Computed values

HSE06 gives ZrTi3Pt4In2Sb2 (space group C2) (on the lattice of ZrTi3Ni4In2Sb2) (remark: doubtful) an electron effective mass m* of 1.13 m0. optPBE-vdW predicts that In5Ga3P8 (space group C2/m, No. 12) has a density of states within about 0.4 eV of the Fermi energy of 0.463 states/eV per atom. r2SCAN+rVV10 gives AgZn5 (space group Cmmm) (-2.25% uniaxial strain along [010], other dimensions held) a computed electronic band gap of 0.00 eV. PBEsol gives Ti2InGe (space group P4/mmm, No. 123) a C13 of 77.72 GPa, a C33 of 200.7 GPa, a C44 of 66.76 GPa, a Poisson's ratio (Voigt–Reuss–Hill average) of 0.353, a longitudinal acoustic velocity (polycrystalline average) of 4.914 km s⁻¹ and an aggregate shear-wave velocity VS of 2.343 km s⁻¹. PBEsol predicts that tausonite (SrTiO3) has a ΔHf of -3.28 eV atom⁻¹. Experimentally, it has a formation enthalpy of -397 kcal/mol, or -3.44 eV/atom (perovskite, 298 K). PET-OMat-S (machine-learned potential) gives PdSe (space group Fm-3m, No. 225) (remark: doubtful: it includes the strain energy of another functional's geometry) a ΔHf of -0.20 eV atom⁻¹. rVV10 predicts that C4H5F3O3 (space group P-1, No. 2) (4.5 GPa) has an atomic volume of 8.1 Å³/atom. Experimentally, C4H5F3O3 (P-1) at ambient pressure has a volume of 9.98 Å³/atom (100 K, diffraction). r2SCAN predicts that ZrRh6Al (space group P4/mmm, No. 123) (+2% (001) biaxial strain, out-of-plane dimension fixed) has a density of states within about 0.2 eV of the Fermi energy of 0.770 states/eV per atom and a half-trace of the in-plane stress tensor (compression negative) of 9.120 GPa. r2SCAN gives SnSiGeO6 (space group P1) (+2.4% biaxial strain in the (010) plane) a lattice parameter a of 4.995 Å, a b-axis length of 5.125 Å, a c of 5.894 Å, a ρ_calc of 3.956 g/cc, an average distance from each atom to its closest neighbor of 1.700 Å and a shortest Si–X distance (X in the first shell) of 1.619 Å. evGW0@r2SCAN predicts that Ga5N3O3 (space group Pmm2, No. 25) (in the Al5N3O3 lattice) has a computed electronic band gap of 4.05 eV. rev-vdW-DF2 predicts that SnCd4Se4Te (space group R3m, No. 160) (in the SnGe4Se4Te lattice) has a density of states within about 0.2 eV of the Fermi energy of 0.147 states/eV per atom. LDA gives VAu3 (space group I4/mmm, No. 139) (remark: not the ground state; doubtful: it includes the strain energy of another functional's geometry) a ΔHf of 0.10 eV atom⁻¹. PBEsol gives Cs2SiS3 (space group C2/m, No. 12) a Debye temperature from elastic wave velocities of 152.2 K. HSE06+D3 gives OsO4 (space group I-42m, No. 121) (4 GPa) an atomic volume of 14.0 Å³/atom. When OsO4 (C2) at ambient pressure is measured, the volume is 16.43 Å³/atom (diffraction). HSE06 predicts that Sn2TiPbO6 (space group P4mm) has a computed electronic band gap of 1.55 eV. HSE06 predicts that InB5N3P3 (space group Cm, No. 8) has a density of states within about 0.4 eV of the Fermi energy of 0.052 states/eV per atom.